Calculated properties

crystal; space group; functional; result; measured
CrMoCl₆; Fdd2, No. 43; HSE06+D3; calculated band gap 2.52 eV; -
Ca2LuF7; Imm2; HSE06; calculated band gap 8.45 eV; -
TiV₂B₄C; P6₃/mmc, No. 194; r2SCAN; bulk elastic modulus 278 GPa; -
Li₂MoO₄; P1̄, No. 2; PBEsol; formation enthalpy -2.17 eV atom⁻¹; Li2MoO4 (R-3): formation enthalpy = -1520 kJ/mol, or -2.251 eV/atom (298.15 K, National Bureau of Standards evaluation of thermochemical measurements)
LiBiO₂; C2/c, No. 15; r2SCAN; formation enthalpy -1.60 eV atom⁻¹; -
Co₂TeO₆; P3̄1c, No. 163; r²SCAN+U; atomic volume 10.4 Å^3/atom; -
BaCu2Cd(CN)6; C2/m; r2SCAN; formation enthalpy 0.09 eV atom⁻¹; -
MnTcO₃; R3̄, No. 148; HSE06; "calculated smallest direct gap 2.97 eV; mass per unit volume 5.91 g/cm^3"; -